Simulation summary

With r²SCAN, we obtain for Zr5BSn3 in P63/mcm an E_form of -0.75 eV/atom.
With GGA-PBEsol, we obtain for Hf3GeO in #63 (ε_[100] = +1.2%, uniaxial) a mean atomic volume of 15.9 A^3/atom.
Calculations on Ruddlesden-Popper dibarium stannate with r²SCAN yield an E_onset (α = 10 μm⁻¹) of 4.607 eV, a R(589 nm) of 11.85 %, a n(589 nm) of 2.050, an Im(ñ) at 589 nm of 0.000, a n(193 nm) of 2.516 and an Im(ñ) at 193 nm of 0.739.
With MACE-MPA-0 (machine-learned potential), we obtain for ScMnAl in #74 (remark: without LO-TO splitting) a highest optical phonon frequency at Γ of 337 cm-1.
Calculations on ordered Sn0.5Ge0.5 in #216 with GFN1-xTB (tight binding) yield a Debye temperature from elastic constants of 221.8 K.
Calculations on ErPdBi in F-43m with HSE yield a magnetization M of 1.00 Bohr magnetons per atom.
With GGA-PBEsol, we obtain for Zn2GaMg in #51 a bulk modulus of 64 GPa.
Calculations on Na4CdAs2 in #166 (+2.4% (0001) biaxial strain) with SevenNet-0 (machine-learned potential) yield an energy difference ΔE with respect to the unstrained lattice of 3.244 meV per atom and a mean in-plane stress σ_∥ (positive = tensile) of 0.719 GPa.
With r²SCAN, we obtain for Sr3PbS4 in #123 (keeping the Sr3CaS4 lattice) a Debye temperature from elastic constants of 303.5 K.
Calculations on CdSnS in P21/m with r²SCAN (remark: doubtful: it includes the strain energy of another functional's geometry) yield an E_form of -0.19 eV/atom.
Calculations on Sc8Fe3RuPd4 in I4/mmm (-0.5% uniaxial strain along [001]) with GGA-PBEsol yield a density of states within about 0.4 eV of the Fermi energy of 0.457 states/eV per atom, an energy difference ΔE with respect to the unstrained lattice of 0.230 meV per atom and an applied uniaxial stress (σ > 0 for tension) of -0.864 GPa.
With DD-PBE0, we obtain for BaLuTe2F in #123 a computed VBM–CBM gap of 1.59 eV.
Calculations on TaCoSi in #216 with LDA (VWN) yield a hole effective mass m_h* harmonically averaged over directions of 0.653 mₑ.
Calculations on PtPd6Hg in #123 with r²SCAN yield a density of states within about 0.2 eV of the Fermi energy of 1.548 states/eV per atom.
Calculations on L12 HfIr3 (at 2 GPa) with r²SCAN yield a computed VBM–CBM gap of 0.00 eV.
With PBEsol+SOC, we obtain for LaFe4Al8 in I4/mmm (-2.25% biaxial strain in the (001) plane) a density of states within about 0.4 eV of the Fermi energy of 0.634 states/eV per atom, a highest spin moment of any atom of 1.379 Bohr magnetons and a magnitude of the largest atomic orbital magnetic moment of 0.047 Bohr magnetons.
With PET-OMAD-S (machine-learned potential), we obtain for Cu2HgSiS2Te2 in #42 an E_form of -0.21 eV/atom.
Calculations on Ti2AuAg in #25 with EAM (force field) yield a G_Hill of 30.00 GPa, a modulus of elasticity (Hill average) of 83.16 GPa, a ν_VRH of 0.386, an isotropic aggregate V_P of 4.161 km s⁻¹, a polycrystalline shear wave velocity of 1.792 km s⁻¹ and a Debye temperature from elastic constants of 230.8 K.
With vdW-DF3-opt1, we obtain for CuAgAl2Te4 in #39 (remark: doubtful: it includes the strain energy of another functional's geometry) an E_form of -0.26 eV/atom.
With PBEsol+DMFT, we obtain for a two-dimensional (2D) nanosheet of SnMoS4 (biaxial strain ε_∥ = +1.6%) a maximum long-time d-shell magnetic moment in the paramagnetic phase of 0.111 Bohr magnetons and a maximum short-time (τ = 0) d-shell moment of 1.773 Bohr magnetons.
Calculations on C7H5Br2NO2 in #2 (ε_[010] = +1%, uniaxial) with HSE06+D3(BJ) yield a computed VBM–CBM gap of 3.68 eV.
With GGA-PBEsol, we obtain for AlSiO3 in #162 (remark: without LO-TO splitting) a highest optical phonon frequency at Γ of 906 cm-1.
Calculations on RbAu2PSe4 in #23 with HSE (remark: doubtful: two programs disagree under PBEsol) yield a first-shell Se bond distance (max.) of 2.435 angstrom.
Calculations on theta-dinickel silicide with SevenNet-0 (machine-learned potential) yield a mean atomic volume of 10.9 A^3/atom. Experimentally, Ni2Si (P63/mmc) has a volume of 10.22 Å³/atom (diffraction).